Task: estimate the GGA-PBEsol result for SrLa$_2$Sn$_3$O$_9$ [P$\bar{3}$m1] (pressurized to 10 GPa).
Answer: average volume per atom 13.3 Å³ per atom

Q: What does SevenNet-0 (machine-learned potential) give for TaNbO$_4$ [Cmmm] (pressurized to 8 GPa)?
A: The average volume per atom is 11.7 Å³ per atom.

Q: What does RPBE give for a sheet of Zr4S5Se3 (+3.2% biaxial strain in its plane)?
A: The ionisation energy is 6.02 eV.

Task: estimate the PBEsol0 result for SrTiO$_3$ [P6$_3$/mmc] (remark: doubtful: differences from other cells or methods may come from unequal k-meshes, smearings or other settings).
Answer: calculated band gap 4.03 eV
As measured, SrTiO3 (perovskite) has a band gap of 3.2 eV (indirect, approximate).

Q: What does DFT-LDA give for SrMgGe [F$\bar{4}$3m]?
A: The compression modulus is 42 GPa.

Q: What does GGA-PBE give for ZrTiO$_4$ [P$\bar{4}$m2] (pressurized to 4 GPa)?
A: The calculated E$_g$^dir is 2.449 eV.
In experiments on ZrTiO4 (alloy, Pbcn) at ambient pressure, the band gap is 3.65 eV (diffuse reflectance at room temperature).

Q: What does GGA-PBEsol give for B3 ZnO ((110) biaxial strain, ε = -1.5%) (remark: without LO-TO splitting)?
A: The maximum zone-center phonon frequency (no LO-TO splitting) is 401 cm^-1.
When ZnO (P63mc) is measured, the highest zone-centre phonon is 552 cm⁻¹ (the silent B1 mode, at 10 K, by inelastic neutron scattering, on a single crystal).

Task: estimate the r²SCAN result for WO [Pm$\bar{3}$m].
Answer: compression modulus 326 GPa

Task: estimate the GGA-PBE result for RuNi [R$\bar{3}$m] (+2% biaxial (0001) strain at constant perpendicular cell length).
Answer: density of states within about 0.2 eV of the Fermi energy 1.496 states/eV per atom, strain-induced change in total energy 17.98 meV/atom and ⟨σ$_∥$⟩ (tension positive) 11.18 GPa

Q: What does HSEsol give for MoO3 [Pm-3m] (on the lattice of OsO3) (remark: doubtful: the step to a band edge, which was taken from another method's bands, may not hold here)?
A: The calculated E$_g$^dir is 1.919 eV.
When MoO3 (orthorhombic alpha-MoO3, Pnma) is measured, the smallest direct gap is 3.2 eV (nanostructure, diffuse reflectance spectroscopy).

Task: estimate the GGA-PBE result for CoAgSb$_4$ [P2$_1$/c].
Answer: density of states within about 0.4 eV of the Fermi energy 0.535 states/eV per atom

Task: estimate the Stillinger-Weber (force field) result for Cd2SSe [R3m] (-3% biaxial strain in the (0001) plane).
Answer: average volume per atom 25.1 Å³ per atom

Q: What does r²SCAN give for cubic ZrO2 [Fm-3m]?
A: The enthalpy of formation is -3.75 eV atom⁻¹.
In the lab, ZrO2 (monoclinic, P21/c) shows a formation enthalpy of -1100 kJ/mol (298 K).

Q: What does GGA-PBE give for WNbSe$_4$ [P$\bar{6}$m2] (remark: doubtful: it includes the strain energy of another functional's geometry)?
A: The enthalpy of formation is -0.67 eV atom⁻¹.

Task: estimate the optB88-vdW result for CuMg [Pm$\bar{3}$m].
Answer: density of states within about 0.2 eV of the Fermi energy 0.295 states/eV per atom and avg. Fermi velocity v$_F$ 11.84 10⁵ m/s

Q: What does PET-OMat-S (machine-learned potential) give for beta-NbNO?
A: The average volume per atom is 11.1 Å³ per atom.
When NbNO (P21/c) is measured, the volume is 10.65 Å³/atom (diffraction).

Q: What does PET-MAD-S 1.6 (machine-learned potential) give for HfPtTe$_4$ [P2/m] (remark: doubtful: it includes the strain energy of another functional's geometry)?
A: The enthalpy of formation is -0.58 eV atom⁻¹.

Q: What does DFT-LDA give for an ultrathin sheet of Sn$_2$VSe$_6$ (ε$_{biax}$ = +3% in plane)?
A: The density of states within about 0.2 eV of the Fermi energy is 0.540 states/eV per atom, the spin polarisation of the electronic states near the Fermi level is 52.99 % and the highest spin moment of any atom is 0.836 Bohr magnetons.

Q: What does GGA-PBE give for an ultrathin sheet of In$_2$SeS?
A: The calculated band gap is 1.81 eV.

Task: estimate the PBE+U result for Ce$_3$HfO$_8$ [P4/mmm].
Answer: average volume per atom 13.1 Å³ per atom

Q: What does GGA-PBEsol give for La$_2$CH$_2$ [I$\bar{4}$m2] (pressurized to 8 GPa)?
A: The calculated band gap is 0.00 eV.

Task: estimate the DFT-LDA result for AlB2-type TaB$_2$.
Answer: density of states within about 0.2 eV of the Fermi energy 0.324 states/eV per atom and avg. Fermi velocity v$_F$ 9.054 10⁵ m/s

Q: What does rev-vdW-DF2 give for FeTaS4 [P-6m2] (at 0.5 GPa)?
A: The average volume per atom is 17.5 Å³ per atom.

Q: What does GGA-PBEsol give for ZrSi$_3$C$_4$ [Pm] (pressurized to 3 GPa)?
A: The lattice constant a is 5.490 Å, the lattice parameter b is 2.762 Å, the c lattice constant is 7.042 Å, the ρ$_{calc}$ is 3.739 g cm⁻³ and the nearest-neighbor distance averaged over all atoms is 1.786 Å.

Task: estimate the PBE+D3(BJ) result for Ti$_3$MoS$_8$ [P$\bar{6}$m2] (uniaxially strained by +0.8% along [11$\bar{2}$0]).
Answer: c lattice constant 23.46 Å, ρ$_{calc}$ 3.798 g cm⁻³, nearest-neighbor distance averaged over all atoms 2.414 Å, min. S–1NN distance 2.410 Å, distance from S to its farthest first-shell neighbor 2.427 Å and mean lateral strain ε$_{lat}$ -0.188 %

Q: What does MACE-MPA-0 (machine-learned potential) give for Rb2Zn3N2Te [P6/mmm]?
A: The C$_{11}$ is 67.65 GPa, the C$_{12}$ is 56.13 GPa, the C$_{13}$ is 10.65 GPa, the C$_{33}$ is 40.92 GPa and the C$_{44}$ is -0.53 GPa.

Task: estimate the GGA-PBE result for Al$_2$PAs [R3m] (uniaxially strained by +1.5% along [0001]).
Answer: average volume per atom 22.4 Å³ per atom

Task: estimate the GGA-PBEsol result for MgCd$_3$Zn$_4$O$_8$ [Pm] (uniaxially strained by +2.25% along [001]).
Answer: distance from O to its farthest first-shell neighbor 2.225 Å and mean lateral strain ε$_{lat}$ -0.853 %

Task: estimate the PBE+D3(BJ) result for KGaSe2 [I-42d].
Answer: calculated band gap 1.81 eV

Task: estimate the GGA-PBEsol result for Cu$_2$NiSn [Fm$\bar{3}$m].
Answer: density of states within about 0.2 eV of the Fermi energy 0.421 states/eV per atom and avg. Fermi velocity v$_F$ 7.564 10⁵ m/s

Task: estimate the HSEsol result for wurtzite GaN [P6$_3$mc].
Answer: calculated E$_g$^dir 3.183 eV
Experiment gives it a band gap of 3.45 eV (298 K, direct).

Q: What does MACE-MPA-0 (machine-learned potential) give for SnGeSi$_2$O$_8$ [Pm] (+2.4% strain along [001], no Poisson relaxation)?
A: The strain-induced change in total energy is 5.429 meV/atom and the uniaxial stress (tension positive) is 7.406 GPa.